DFT results

HSE06+BSE predicts that ZnTiF6 in Fm-3m, No. 225 has a binding energy of the lowest direct exciton of 2.705 eV, an energy of the lowest bright exciton of 4.512 eV and a refractive index at 589 nm with excitons of 1.612.

rMS-RPBEl predicts that Ga2BP3 in Imm2, No. 44 has a formation energy of -0.29 eV per atom.

LAK predicts that TiMoGeC3 in P3m1, No. 156 ((0001) in-plane biaxial strain of -0.8%) has a theoretical band gap of 0.00 eV.

PBEsol+U predicts that MgY2GeO6 in R-3 has a volume of 11.0 Å³ per atom.

r²SCAN+D3(BJ) predicts that La3LuCu4O4 in I4mm, No. 107 has a volume of 18.5 Å³ per atom.

SCAN gives Ir2RhZn in I-4m2, No. 119 a theoretical band gap of 0.00 eV.

DFT (LDA) gives CuZnGaSe3 in Cm a formation energy of -0.52 eV per atom.

DFT (LDA) predicts that In2AlGaS2Te2 in Pm, No. 6 (remark: doubtful: it includes the strain energy of another functional's geometry) has an energy of mixing from InGaSTe and InAlSTe in the Pm structure of 14.90 meV/atom.

r²SCAN+D3(BJ) gives InGa3SbAs3 in Amm2, No. 38 (pressurized to 0.5 GPa) a volume of 25.1 Å³ per atom.

DFT (r2SCAN) gives CdPbO3 in R-3, No. 148 (same cell size and shape as CdSnO3) (remark: without LO-TO splitting) a highest zone-center phonon frequency of 618 cm⁻¹.

PBEsol+D3(BJ) gives MgZnTe2 in P-4m2, No. 115 (ε_[001] = +1.2%, uniaxial) a volume of 29.5 Å³ per atom.

DFT (r2SCAN) gives LuH2Se2Cl in P21/m (remark: doubtful) a hole mass (harmonic mean over directions) of 0.620 m_e.

DFT (r2SCAN) predicts that RuIr in P3m1, No. 156 has a volume of 13.9 Å³ per atom.

DFT (r2SCAN) predicts that W2Ru3Ir3 in P-6m2 has a density of states within about 0.2 eV of the Fermi level of 0.442 states/eV per atom.

SevenNet-0 (machine-learned potential) gives MgLu2SnO6 in R-3, No. 148 an elastic constant C44 of 55.30 GPa, a Poisson's ratio (Hill average) of 0.256, a longitudinal speed of sound in a polycrystal of 4.958 km/s, a transverse speed of sound in a polycrystal of 2.840 km/s and an elastic Debye temperature of 401.4 K.

SevenNet-l3i5 (machine-learned potential) predicts that SnCd3SSe3 in R3m (at 0.5 GPa) has a volume of 23.8 Å³ per atom.

hybrid DFT (HSE06) gives Cs2KMoBrF5 in I4mm, No. 107 ((001) in-plane biaxial strain of +1.5%) a volume of 24.8 Å³ per atom.

HISS predicts that AuInSn in P42/mmc has a volume of 24.1 Å³ per atom.

DFT (r2SCAN) predicts that LiAgAl2Se4 in I-4 has a volume of 23.9 Å³ per atom.

MACE-MPA-0 (machine-learned potential) predicts that NiAuTe in F-43m, No. 216 has a formation energy of -0.03 eV per atom.

DFT (PBEsol) gives Cu2GeS2Se in Imm2, No. 44 a density of states within about 0.2 eV of the Fermi level of 0.061 states/eV per atom.

PET-OMat-S (machine-learned potential) gives TaW3Mo4 in Pmmm (+0.75% biaxial strain in the (100) plane) a lowest optical phonon at the zone centre (negative if imaginary) of 96.88 cm⁻¹.

DFT (PBEsol) gives In2Ga2BNP4 in Cm, No. 8 a formation energy of -0.13 eV per atom.

optB88-vdW predicts that WSTe in R3m, No. 160 (biaxially strained by -1.5% in the (0001) plane, cell otherwise fixed) has an energy relative to the unstrained cell of 6.971 meV/atom and a mean in-plane stress, positive in tension of -3.410 GPa.

SevenNet-0 (machine-learned potential) predicts that Sc4ZrC4 in I4/m, No. 87 has a bulk modulus of 137 GPa.

r²SCAN+rVV10 gives Au2Tl2I3Br5 in P1 (+3% biaxial strain in the (001) plane) a lattice constant a of 8.083 Å, a lattice constant b of 8.142 Å, a lattice constant c of 8.424 Å, a density of 6.083 g/cm³, a mean distance to the nearest neighbour of 2.658 Å and a shortest distance from Tl to its first shell of neighbours of 3.358 Å.

hybrid DFT (HSE06) gives VTa2Mo in P4/mmm, No. 123 a density of states within about 0.2 eV of the Fermi level of 1.004 states/eV per atom and a mean Fermi velocity of 5.341 10⁵ m/s.

hybrid DFT (HSE06) gives Sc3Cu2Al in P4/mmm, No. 123 a volume of 18.1 Å³ per atom.

DFT (PBEsol) gives chalcopyrite CuGaTe2 a volume of 26.8 Å³ per atom.

DFT (PBEsol) predicts that SiGe in P63mc, No. 186 (remark: without LO-TO splitting) has a highest zone-center phonon frequency of 406 cm⁻¹. When Si0.5Ge0.5 (diamond-type random alloy, Fd-3m) is measured, the highest zone-centre phonon is 490 cm⁻¹ (film, 300 K, Raman scattering).

DFT (r2SCAN) predicts that Au2AgZn in Pm, No. 6 has a density of states within about 0.2 eV of the Fermi level of 0.269 states/eV per atom, a Drude plasma energy (mean over directions) of 7.750 eV and a resistivity times mean free path, ρλ (mean over directions) of 10.26 10⁻¹⁶ Ω m².

LDA (VWN) predicts that V3Au in Cmmm has a density of states within about 0.2 eV of the Fermi level of 1.133 states/eV per atom and a mean Fermi velocity of 2.595 10⁵ m/s.